Simulation summary

With PBE, we obtain for Pt<sub>3</sub>Cd (space group Cmmm) a volume of 16.4 Å³ per atom.
With r2SCAN, we obtain for BaScPd2 (space group P4/nmm) a volume of 29.9 Å³ per atom.
With r2SCAN, we obtain for Zn<sub>2</sub>AlAsO<sub>6</sub> (space group R3) a volume of 9.6 Å³ per atom.
Calculations on PaBO<sub>4</sub> (space group I4<sub>1</sub>/amd) with r2SCAN yield a volume of 10.9 Å³ per atom.
With r2SCAN+rVV10, we obtain for ThTeO<sub>4</sub> (space group Pca2<sub>1</sub>) a volume of 14.5 Å³ per atom.
With r2SCAN, we obtain for MgNiSb (space group Pnma) a volume of 18.2 Å³ per atom.
With r2SCAN, we obtain for Sr<sub>3</sub>ScGaO<sub>6</sub> (space group R-3c) a volume of 13.5 Å³ per atom.
Calculations on MgRhSi (space group Pnma) with r2SCAN yield a volume of 15.3 Å³ per atom.
Calculations on LuNiGa2 (space group Cmcm) with r2SCAN yield a volume of 16.2 Å³ per atom.
With r2SCAN, we obtain for DyNiSi (space group Pnma) a volume of 16.8 Å³ per atom.
Calculations on MgAl2S4 (space group Fd-3m) with r2SCAN+rVV10 yield a volume of 18.7 Å³ per atom. Experiment gives MgAl2S4 (Pnma) a volume of 19.10 Å³/atom (diffraction).
Calculations on La<sub>5</sub>Pb<sub>3</sub>Se (space group P6<sub>3</sub>/mcm) with PBE yield a volume of 33.0 Å³ per atom.